{"formula": "Sc4CS3", "sg": "I4/mmm, tetragonal", "xc": "r²SCAN", "electrical resistivity at 300 K [micro-ohm cm]": 35.3}
{"formula": "MgCa5", "sg": "P4/mmm, tetragonal", "xc": "r²SCAN", "electrical resistivity at 300 K [micro-ohm cm]": 12.2}
{"formula": "ZnPtScMg", "sg": "F-43m, cubic", "xc": "GGA-PBEsol", "electrical resistivity at 300 K [micro-ohm cm]": 15.6}
{"formula": "SrPtAl2", "sg": "R3m", "xc": "GGA-PBEsol", "electrical resistivity at 300 K [micro-ohm cm]": 24.9}
{"formula": "Mo3AsP2", "sg": "P-6m2", "case": "on the lattice of Ta3AsP2", "xc": "GGA-PBEsol", "electrical resistivity at 300 K [micro-ohm cm]": 17.9}
{"formula": "ZnLa3Mg2", "sg": "Cmmm, orthorhombic", "xc": "GGA-PBEsol", "electrical resistivity at 300 K [micro-ohm cm]": 69.2}
{"formula": "Al3MgSr", "sg": "I-4m2, tetragonal", "xc": "r²SCAN", "electrical resistivity at 300 K [micro-ohm cm]": 14.6}
{"formula": "CuPtScMg", "sg": "F-43m, cubic", "xc": "GGA-PBEsol", "electrical resistivity at 300 K [micro-ohm cm]": 13.4}
{"formula": "SnCuRh2", "sg": "P4/mmm, tetragonal", "xc": "r²SCAN", "electrical resistivity at 300 K [micro-ohm cm]": 12.9}
{"formula": "ordered Cd2PdGa0.5Al0.5", "sg": "P-6m2, hexagonal", "xc": "r²SCAN", "electrical resistivity at 300 K [micro-ohm cm]": 8.7}
{"formula": "CoV3", "sg": "Pm-3n, cubic", "xc": "GGA-PBEsol", "electrical resistivity at 300 K [micro-ohm cm]": 26.2}
{"formula": "SnZn2CuSr", "sg": "Imm2, orthorhombic", "case": "fixed SrAuZn2Sn cell", "xc": "r²SCAN", "electrical resistivity at 300 K [micro-ohm cm]": 26.4}
{"formula": "SnCu3", "sg": "Pm-3m, cubic", "xc": "r²SCAN", "electrical resistivity at 300 K [micro-ohm cm]": 5.7, "expt.": "SnCu3 (ε, orthorhombic, Cmcm): resistivity = 8.8 μΩ cm"}
{"formula": "InZnAu4La", "sg": "I-4m2, tetragonal", "xc": "GGA-PBEsol", "electrical resistivity at 300 K [micro-ohm cm]": 23.3}
{"formula": "TiZr2Mg", "sg": "P4/mmm, tetragonal", "xc": "r²SCAN", "electrical resistivity at 300 K [micro-ohm cm]": 47.5}
{"formula": "CaF2-type NiSi2", "xc": "GGA-PBEsol", "electrical resistivity at 300 K [micro-ohm cm]": 10.9, "expt.": "resistivity = 50 μΩ cm (295 K)"}
{"formula": "IrMoGeSi", "sg": "Cmmm, orthorhombic", "xc": "GGA-PBEsol", "electrical resistivity at 300 K [micro-ohm cm]": 24.7}
{"formula": "Ga2InZnLa", "sg": "Imm2, orthorhombic", "case": "fixed LaAuInGa2 cell", "xc": "GGA-PBEsol", "electrical resistivity at 300 K [micro-ohm cm]": 26.2}
{"formula": "Ni3W", "sg": "P63/mmc, hexagonal", "case": "fixed WIr3 cell", "xc": "GGA-PBEsol", "electrical resistivity at 300 K [micro-ohm cm]": 65.4}
{"formula": "TaNbCN", "sg": "Pmn21", "xc": "r²SCAN", "electrical resistivity at 300 K [micro-ohm cm]": 27.3}
{"formula": "beta-Sn", "sg": "I41/amd, tetragonal", "case": "uniaxial strain ∥ [110]: +3%, transverse dimensions constant", "xc": "GGA-PBEsol", "electrical resistivity at 300 K [micro-ohm cm]": 11.4, "expt.": "unstrained Sn (β (white tin), I41/amd): resistivity = 11 μΩ cm (273 K)"}
{"formula": "Ga2Cu4ZrSc", "sg": "P-6m2, hexagonal", "xc": "r²SCAN", "electrical resistivity at 300 K [micro-ohm cm]": 23.9}
{"formula": "Al2LaSrSi2", "sg": "P-3m1, trigonal", "xc": "GGA-PBEsol", "electrical resistivity at 300 K [micro-ohm cm]": 52.2}
{"formula": "kotulskite (PdTe)", "sg": "P63/mmc", "case": "+2.4% biaxial strain in the (10-10) plane, other dimensions held", "xc": "r²SCAN", "electrical resistivity at 300 K [micro-ohm cm]": 36.7, "expt.": "unstrained PdTe (NiAs-type hexagonal, P63/mmc): resistivity = 61.7 μΩ cm (single crystal, 300 K, four-probe resistivity)"}
{"formula": "PdIrCa", "sg": "Imma, orthorhombic", "xc": "GGA-PBEsol", "electrical resistivity at 300 K [micro-ohm cm]": 17.5}
{"formula": "PtAu3", "sg": "I4/mmm, tetragonal", "xc": "GGA-PBEsol", "electrical resistivity at 300 K [micro-ohm cm]": 2.4}
{"formula": "Ni4ZnAl3", "sg": "P4/mmm", "xc": "GGA-PBEsol", "electrical resistivity at 300 K [micro-ohm cm]": 6.9}
{"formula": "CoRuHfSc", "sg": "F-43m, cubic", "xc": "r²SCAN", "electrical resistivity at 300 K [micro-ohm cm]": 6.4}
{"formula": "MnP-type WP", "case": "uniaxial strain ∥ [100]: +2%, transverse dimensions constant", "xc": "GGA-PBEsol", "electrical resistivity at 300 K [micro-ohm cm]": 38.5, "expt.": "unstrained WP (orthorhombic MnP-type (B31), Pnma): resistivity = 40 μΩ cm (single crystal, 295 K, four-probe resistivity)"}
{"formula": "Ga2Zr3Sc", "sg": "P-4m2, tetragonal", "xc": "r²SCAN", "electrical resistivity at 300 K [micro-ohm cm]": 56.4}
{"formula": "Ru6GeSi2", "sg": "P-62m, hexagonal", "xc": "GGA-PBEsol", "electrical resistivity at 300 K [micro-ohm cm]": 147.2}
{"formula": "NiCaGeSi2", "sg": "I4mm, tetragonal", "xc": "r²SCAN", "electrical resistivity at 300 K [micro-ohm cm]": 23.5}